First-principles data

DFT (LDA) predicts that TiCr2 (space group Fd-3m) (+0.5% uniaxial strain along [111]) has a volume of 12.6 Å³ per atom. As measured, unstrained TiCr2 (P63/mmc) has a volume of 14.05 Å³/atom (diffraction).
DFT-PBEsol predicts that monoclinic Sr₂AgAl (space group C2) has a volume of 31.5 Å³ per atom.
SevenNet-0 (machine-learned potential) gives cubic VPt₂Al (space group Fm3̄m) a volume of 15.0 Å³ per atom.
hybrid DFT (HSE06) gives rhombohedral cadmium oxide (CdO) (space group R3m) a volume of 16.3 Å³ per atom. Measurements on CdO (Fm-3m) find a volume of 12.94 Å³/atom (diffraction).